{"formula": "rhombohedral NiCoLa₂", "sg": "R3m", "case": "at 2 gigapascals", "xc": "rev-vdW-DF2", "mean atomic volume [Å³/atom]": 24.1}
{"formula": "hexagonal SiC (silicon carbide)", "sg": "P6̄m2", "xc": "GGA-PBE", "mean atomic volume [Å³/atom]": 9.3, "measured": "SiC (24-layer polytype, R3m): volume 10.37 Å³/atom (diffraction)"}
{"formula": "trigonal SnTaS₂Se₂", "sg": "P3m1", "case": "-1.6% (0001) biaxial strain", "xc": "optB88-vdW", "mean atomic volume [Å³/atom]": 22.8}
{"formula": "rhombohedral Ge₂Si₃C₃Sn₂", "sg": "R3m", "xc": "GGA-PBEsol", "mean atomic volume [Å³/atom]": 16.1}
{"formula": "rhombohedral AlGaMg₃O₆", "sg": "R3m", "case": "[0001] axis strained uniaxially by +1.5%", "xc": "GGA-PBE", "mean atomic volume [Å³/atom]": 11.3}
{"formula": "trigonal CoNa₂GeO₄", "sg": "P3̄m1", "xc": "GGA-PBEsol", "mean atomic volume [Å³/atom]": 12.4, "measured": "CoNa2GeO4 (Pc): volume 13.38 Å³/atom (diffraction)"}
{"formula": "tetragonal TiZrSe₄", "sg": "P4̄m2", "xc": "MACE-MPA-0 (machine-learned potential)", "mean atomic volume [Å³/atom]": 22.7, "measured": "TiZrSe4 (P2/m): volume 23.13 Å³/atom (diffraction)"}
{"formula": "trigonal PbSi₃C₂Ge₂", "sg": "P3m1", "xc": "GFN1-xTB (tight binding)", "mean atomic volume [Å³/atom]": 17.3}